Computed values

Experimentally, unstrained FeGe (B20, P213) has a saturation moment per atom of 0.5 μB (bulk, field-saturated helimagnet).
Task: estimate the WC result for B35 iron germanide ((10-10) plane strained biaxially by +3%).
Answer: magnetic moment per atom 0.74 Bohr magnetons per atom

Task: estimate the HSE06 result for LaCoAs (I41md).
Answer: magnetic moment per atom 0.33 Bohr magnetons per atom

Q: What does HSE06 give for MgSc2Rh (P4mm, #99) (6 GPa)?
A: The magnetic moment per atom is 0.25 Bohr magnetons per atom.

Task: estimate the rMS-RPBEl result for Fe2Ga2S5 (P-3m1, #164) (uniaxially strained by +1.2% along [11-20]) (remark: not the ground state).
Answer: magnetic moment per atom 0.89 Bohr magnetons per atom

Q: What does r²SCAN+SOC give for VPd6In (P4/mmm, #123)?
A: The magnetic moment per atom is 0.14 Bohr magnetons per atom.

Task: estimate the OFR2 result for MnAgF6 (R-3, #148) (constrained to the ReAgF6 lattice).
Answer: magnetic moment per atom 0.25 Bohr magnetons per atom

Q: What does r²SCAN give for tetragonal manganese mononitride (uniaxially strained by +3% along [110])?
A: The magnetic moment per atom is 0.00 Bohr magnetons per atom.

Task: estimate the LDA+U result for KCoO2 (P4/nmm, #129) ((001) plane strained biaxially by -1%) (remark: not the ground state).
Answer: magnetic moment per atom 1.00 Bohr magnetons per atom

Q: What does r²SCAN+SOC give for Mg6NbV2Pb3 (C2/m, #12)?
A: The magnetic moment per atom is 0.31 Bohr magnetons per atom.

Q: What does r²SCAN give for Rb2PdCuF6 (Fm-3m)?
A: The magnetic moment per atom is 0.10 Bohr magnetons per atom.

Task: estimate the r²SCAN+rVV10 result for VCo5 (Cmmm) (remark: doubtful).
Answer: magnetic moment per atom 1.07 Bohr magnetons per atom

Q: What does HSE06 give for Mn2AlB2 MAB phase (Cmmm) (-1% uniaxial strain along [100])?
A: The magnetic moment per atom is 0.20 Bohr magnetons per atom.

Task: estimate the LC-ωPBE result for NaLi2MoF6 (R-3, #148) (uniaxially strained by +3% along [0001]).
Answer: magnetic moment per atom 0.30 Bohr magnetons per atom

When unstrained Fe3Ge (Fm-3m) is measured, the saturation moment per atom is 1.323 μB (saturation magnetisation).
Q: What does PBEsol give for D03 Fe3Ge ((110) plane strained biaxially by +3%)?
A: The magnetic moment per atom is 1.34 Bohr magnetons per atom.

Q: What does r²SCAN give for Ti3Mg5 (Pmmm, #47) (constrained to the Ti3In5 lattice)?
A: The magnetic moment per atom is 0.47 Bohr magnetons per atom.

Task: estimate the r²SCAN+SOC result for Cs2MoCl4Br2 (I4/mmm, #139).
Answer: magnetic moment per atom 0.22 Bohr magnetons per atom

Task: estimate the HSE06 result for AgMn2AlO4 (I-42m, #121) (remark: not the ground state).
Answer: magnetic moment per atom 1.25 Bohr magnetons per atom

Task: estimate the optB88-vdW result for Fe7Al2 (P-3m1, #164) ((0001) plane strained biaxially by +1.2%).
Answer: magnetic moment per atom 1.67 Bohr magnetons per atom

Task: estimate the LDA result for VAu (P4/nmm, #129) (4 GPa).
Answer: magnetic moment per atom 0.14 Bohr magnetons per atom

Q: What does EV93 give for Rb2VF4 (I4/mmm)?
A: The magnetic moment per atom is 0.00 Bohr magnetons per atom.

Task: estimate the HSE12s result for TaMnRu2 (P4/mmm).
Answer: magnetic moment per atom 1.03 Bohr magnetons per atom

Q: What does vdW-DF give for Na2NiO2 (P-3m1, #164)?
A: The magnetic moment per atom is 0.27 Bohr magnetons per atom.

Q: What does r²SCAN+rVV10 give for TiAu2 (P2/m, #10)?
A: The magnetic moment per atom is 0.50 Bohr magnetons per atom.

Q: What does r²SCAN give for Y2Mn4SnSi3 (Amm2)?
A: The magnetic moment per atom is 0.93 Bohr magnetons per atom.